Computed values

HSE06 run on BiSbSe3, freestanding sheet, +2% biaxial strain in its plane finished: theoretical E_g^dir = 1.435 eV
GGA-PBE run on CdPbS2 (R-3m), on the lattice of PbCdSe2 finished: theoretical E_g^dir = 1.069 eV
HSE06@PBE run on YLiS2 (R-3m) finished: theoretical E_g^dir = 4.047 eV
B3LYP run on SnSi2Ge3 (P3m1), +1% uniaxial strain along [0001], other dimensions held finished: theoretical E_g^dir = 1.079 eV
GGA-PBE run on PbTi2Ba3O9 (Amm2) finished: theoretical E_g^dir = 1.674 eV
r²SCAN run on fluorite CdF2 (Fm-3m), on the lattice of CaF2 finished: theoretical E_g^dir = 4.238 eV; vs experiment: unstrained CdF2 (Fm-3m): smallest direct gap 8.4 eV
r²SCAN+D3(BJ) run on GaBNP (P-6m2), +1.2% biaxial strain in the (0001) plane finished: theoretical E_g^dir = 0.660 eV
LDA run on Sn2ZnCdO6 (R3), +2% biaxial strain in the (10-10) plane finished: theoretical E_g^dir = 1.047 eV
HSE06 run on rutile-type SiO2 finished: theoretical E_g^dir = 7.099 eV; vs experiment: optical gap 8.75 eV (single crystal, 290 K, optical absorption threshold)
GLLB-SC run on SnK2F6 (Fm-3m) finished: theoretical E_g^dir = 10.17 eV
GGA-PBE run on HfAl2BaO6 (R32) finished: theoretical E_g^dir = 3.167 eV
r²SCAN run on betaII-VLi3O4, +0.8% uniaxial strain along [010] finished: theoretical E_g^dir = 4.367 eV; vs experiment: unstrained VLi3O4 (Pmn21): optical gap 3.87 eV (single crystal, UV-visible transmission edge)
HSE06@PBE run on WSeTe (P-3m1) finished: theoretical E_g^dir = 1.757 eV
GFN1-xTB (tight binding) run on Mo3WS8 (Imm2), +2% biaxial strain in the (010) plane, other dimensions held finished: theoretical E_g^dir = 1.233 eV
HSE06 run on TiHfPb2O6 (I4/m), +1.6% biaxial strain in the (001) plane, other dimensions held finished: theoretical E_g^dir = 3.685 eV
GGA-PBEsol run on TiSnSr2O6 (P4/mmm), at 12 GPa finished: theoretical E_g^dir = 3.263 eV
HSE06@PBE run on Zr3HfO8 (Amm2), +1.5% uniaxial strain along [100] finished: theoretical E_g^dir = 6.200 eV
GGA-PBEsol run on YScInN3 (I4mm) finished: theoretical E_g^dir = 0.574 eV
GGA-PBE run on TiSi3O8 (Pmm2) finished: theoretical E_g^dir = 1.692 eV
HSE06 run on SnZr2GeO8 (Cmm2) finished: theoretical E_g^dir = 4.276 eV
r²SCAN+rVV10 run on Zn3GeO4 (R3m) finished: theoretical E_g^dir = 0.982 eV
optB86b-vdW run on kochkarite (PbBi4Te7) (P-3m1), -0.75% biaxial strain in the (0001) plane finished: theoretical E_g^dir = 0.351 eV; vs experiment: unstrained PbBi4Te7 (P-3m1): band gap 0.2 eV
HSE06@PBE run on SnCdO3 (C2/m) finished: theoretical E_g^dir = 2.050 eV; vs experiment: SnCdO3 (Pnma): band gap 3.0 eV (powder)
r²SCAN run on Sn2Sc2S5, freestanding sheet finished: theoretical E_g^dir = 1.051 eV
vdW-DF-cx run on ZnMgO2 (P4/mmm), +3% biaxial strain in the (001) plane, other dimensions held finished: theoretical E_g^dir = 2.281 eV; vs experiment: ZnMgO2 (alloy, P63mc): band gap 4.5 eV (film)
r²SCAN+rVV10 run on GaInCu2O4 (P-3m1), +2.4% biaxial strain in the (0001) plane, other dimensions held finished: theoretical E_g^dir = 1.028 eV
LDA run on RbKAu6S4 (Cm), -2.25% uniaxial strain along [001] finished: theoretical E_g^dir = 1.299 eV
PBE0+D3(BJ)-ATM run on Al4P3Sb (Cm), on the lattice of Ga4P3Sb finished: theoretical E_g^dir = 1.977 eV
GGA-PBEsol run on GaInScN3 (Imm2) finished: theoretical E_g^dir = 1.410 eV
HSE06@PBE run on HfO2 (Pca21), +1% uniaxial strain along [100] finished: theoretical E_g^dir = 6.506 eV; vs experiment: unstrained HfO2 (phase not stated): smallest direct gap 5.9 eV
PBE0 run on AlKTe2 (I4/mcm), +2% biaxial strain in the (001) plane, other dimensions held finished: theoretical E_g^dir = 3.163 eV
GGA-PBE run on trigonal Te finished: theoretical E_g^dir = 0.191 eV; vs experiment: band gap 0.33 eV (bulk)